{"formula": "rhombohedral barium titanate", "xc": "DFT-r2SCAN", "atomic volume [Å³ per atom]": 13.1, "lab value": "volume 12.84 Å³/atom (diffraction)"}
{"formula": "MnFePtNi", "sg": "Pmmm, no. 47", "case": "+1.6% biaxial strain in the (010) plane", "xc": "SevenNet-l3i5 (machine-learned potential)", "atomic volume [Å³ per atom]": 12.8}
{"formula": "CuZn4", "sg": "C2/m", "case": "+1% uniaxial strain along [100]", "xc": "DFT-PBE", "atomic volume [Å³ per atom]": 14.1}
{"formula": "Cd3ZnTe2Se2", "sg": "Pm", "case": "-2.25% biaxial strain in the (001) plane", "xc": "PBE+D4", "atomic volume [Å³ per atom]": 29.6}
{"formula": "EuCdZnP2", "sg": "P3m1, no. 156", "case": "-3% biaxial strain in the (11-20) plane", "xc": "DFT-PBEsol", "atomic volume [Å³ per atom]": 19.8}
{"formula": "Cu2MnGaSe4", "sg": "I-4, no. 82", "case": "+1% uniaxial strain along [001]", "xc": "DFT-PBEsol", "atomic volume [Å³ per atom]": 21.4}
{"formula": "β-indium monoselenide", "sg": "P63/mmc, no. 194", "xc": "PBEsol+D3(BJ)", "atomic volume [Å³ per atom]": 27.6}
{"formula": "InGaPAs", "sg": "P3m1, no. 156", "case": "+0.5% biaxial strain in the (11-20) plane", "xc": "DFT-PBEsol", "atomic volume [Å³ per atom]": 24.2}
{"formula": "Fe5NiO8", "sg": "R-3m, no. 166", "xc": "DFT-PBE", "remark": "not the ground state", "atomic volume [Å³ per atom]": 10.7}
{"formula": "Fe2OSeI2", "sg": "P4mm, no. 99", "xc": "SevenNet-0 (machine-learned potential)", "atomic volume [Å³ per atom]": 23.0}
{"formula": "LiBSTe", "sg": "Pmm2, no. 25", "xc": "DFT-PBEsol", "atomic volume [Å³ per atom]": 18.6}
{"formula": "Al4PAs2Sb", "sg": "Pmm2, no. 25", "xc": "PET-OMat-S (machine-learned potential)", "atomic volume [Å³ per atom]": 24.3}
{"formula": "Ga5SbAs6", "sg": "P3m1, no. 156", "xc": "DFT-PBEsol", "atomic volume [Å³ per atom]": 24.5}
{"formula": "Sn4S7Se", "sg": "Cm, no. 8", "case": "+3% biaxial strain in the (100) plane", "xc": "SevenNet-l3i5+D3(BJ) (machine-learned potential)", "atomic volume [Å³ per atom]": 23.6}
{"formula": "Al2PAs", "sg": "R3m", "case": "+3% biaxial strain in the (0001) plane", "xc": "MACE-MPA-0 (machine-learned potential)", "atomic volume [Å³ per atom]": 22.8}
{"formula": "L10 PtPd", "xc": "DFT-PBEsol", "atomic volume [Å³ per atom]": 14.8}
{"formula": "MgAg2", "sg": "P63/mmc, no. 194", "xc": "PET-OMat-S (machine-learned potential)", "atomic volume [Å³ per atom]": 19.8}
{"formula": "CoNi3Si4", "sg": "Pmc21, no. 26", "xc": "DFT-PBE", "atomic volume [Å³ per atom]": 12.1}
{"formula": "FeMo", "sg": "Pm-3m", "xc": "DFT-PBE", "atomic volume [Å³ per atom]": 13.6}
{"formula": "SnGeSi2O8", "sg": "Pm, no. 6", "xc": "r2SCAN+D3(BJ)-ATM", "atomic volume [Å³ per atom]": 9.1}
{"formula": "Co2AlNi", "sg": "P-6m2, no. 187", "xc": "EAM (force field)", "remark": "doubtful: it relaxed to a cell whose proportions differ from the given one's by over 8%", "atomic volume [Å³ per atom]": 12.2}
{"formula": "4H-SnS2", "sg": "P63mc", "xc": "optB88-vdW", "atomic volume [Å³ per atom]": 23.5}
{"formula": "Y2TaNO8", "sg": "Cm, no. 8", "xc": "DFT-PBE", "atomic volume [Å³ per atom]": 12.8}
{"formula": "bixbyite indium oxide", "xc": "DFT-r2SCAN", "atomic volume [Å³ per atom]": 13.1, "lab value": "volume 12.94 Å³/atom (diffraction)"}
{"formula": "KCuWN2", "sg": "P-4m2, no. 115", "xc": "PET-OMat-S (machine-learned potential)", "atomic volume [Å³ per atom]": 17.0}
{"formula": "Cd2SeTe", "sg": "P3m1, no. 156", "case": "+0.8% biaxial strain in the (0001) plane", "xc": "DFT-PBE", "atomic volume [Å³ per atom]": 33.3}
{"formula": "GaAl2BN4", "sg": "P3m1, no. 156", "xc": "rev-vdW-DF2", "atomic volume [Å³ per atom]": 14.1}
{"formula": "B2 AuMg", "sg": "Pm-3m, no. 221", "xc": "BLYP", "atomic volume [Å³ per atom]": 18.5, "lab value": "volume 17.48 Å³/atom (diffraction)"}
{"formula": "MnFeCo2", "sg": "P2/m, no. 10", "xc": "DFT-PBE", "atomic volume [Å³ per atom]": 11.5}
{"formula": "Li2HgI4", "sg": "P-42m, no. 111", "xc": "PET-OMAD-S (machine-learned potential)", "atomic volume [Å³ per atom]": 35.1}
{"formula": "tungsten mononitride", "sg": "P63/mmc, no. 194", "case": "-1.5% biaxial strain in the (0001) plane", "xc": "DFT-PBEsol", "atomic volume [Å³ per atom]": 9.8, "lab value": "unstrained WN (P-6m2): volume 10.23 Å³/atom (diffraction)"}
{"formula": "Zr5Sn3Se", "sg": "P63/mcm, no. 193", "case": "-1.6% biaxial strain in the (0001) plane", "xc": "PET-OMAD-S (machine-learned potential)", "atomic volume [Å³ per atom]": 20.5}